Calculated properties

Compound  Space group  Functional  Remark  Result  experiment
cubic Cs3Sb  Fm-3m, #225  HSEsol  -  calculated Eg 1.43 eV  band gap 1.6 eV (DO3)
GaCsHP3O10  P2/c, #13  G0W0@r2SCAN  -  calculated Eg,dir − Eg (G0W0, no excitonic effects) 0.00 eV  -
KClO4  I4_1/a, #88  PBE0  -  enthalpy of formation -0.62 eV/atom  KClO4 (Pnma): formation enthalpy -433 kJ/mol (298 K)
PtW3  P6_3/mmc, #194  DFT (r2SCAN)  -  calculated Eg 0.00 eV  -
PbSCNCl  Pnma, #62  r2SCAN+rVV10  -  shear modulus 16 GPa; Young modulus 42 GPa  -
EuSrF4  P4/mmm, #123  DFT (r2SCAN)  the magnetic order is undecided  largest atomic magnetic moment 6.79 μB; magnetization 0.84 T; energy gain of the FM state over the most stable alternative spin configuration 0.0 meV per magnetic atom  -
Ba2BiInTe5  Cmc21  r2SCAN+rVV10  -  shear modulus 17 GPa; Young modulus 44 GPa  -
NbMn2SbO8  Imm2, #44  DFT (PBE)  -  largest atomic magnetic moment 3.17 μB; magnetization 0.00 T; energy gain of the FM state over the most stable alternative spin configuration -5 meV per magnetic atom  -
Ag3BO3-II  R-3c, #167  DFT (r2SCAN)  -  atomic volume 14.6 Å³ per atom  Ag3BO3 (R32): volume 13.59 Å³/atom (diffraction)
kieserite-type MgSeO4·H2O  C2/c  PET-OMat, on slabs that it relaxed and DFT didn't  -  weighted surface energy of the Wulff shape (slabs relaxed by MLIP only) 0.44 J m-2; fraction of the equilibrium crystal shape covered by its dominant {hkl} family, from slabs relaxed only with a machine-learning potential 37 %; Wulff shape flatness (slabs relaxed with an MLIP only) 1.21; elongation of the equilibrium crystal shape from slabs relaxed only with a machine-learning interatomic potential 1.33; sphericity Ψ of the Wulff construction from MLIP-relaxed slabs without DFT relaxation 0.89  -
BiBaNa  P-62m, #189  the learned potential PET-MAD (at r2SCAN+rVV10's structures)  -  formation energy calculated with a machine-learned force field (MLFF) -0.997 eV/atom; signed distance above the hull of other stoichiometries by a machine-learned interatomic potential -82 meV atom⁻¹; machine-learned force field (MLFF) pressure in the DFT-optimised unit cell 0.4 GPa  -
Al6AuGd2Si4  R-3m, #166  DFT (PBE)  -  largest atomic magnetic moment 6.93 μB; magnetization 0.63 T; abs(P(EF)) 21 %; energy gain of the FM state over the most stable alternative spin configuration 0.0 meV per magnetic atom  -
Mn3B4  Immm  DFT (PBE)  -  magnetic moment per atom 0.30 Bohr magnetons per atom  -
Ni3O4  C2/m, #12  r2SCAN+U  -  largest atomic magnetic moment 1.68 μB; magnetization 0.00 T; abs(P(EF)) 100 %; energy gain of the FM state over the most stable alternative spin configuration -39.9 meV per magnetic atom  -
Li2SrSi2  I4/mmm  DFT (r2SCAN)  -  enthalpy of formation -0.35 eV/atom  -
MnTiGe  P-62m, #189  DFT (r2SCAN)  -  enthalpy of formation -0.58 eV/atom  -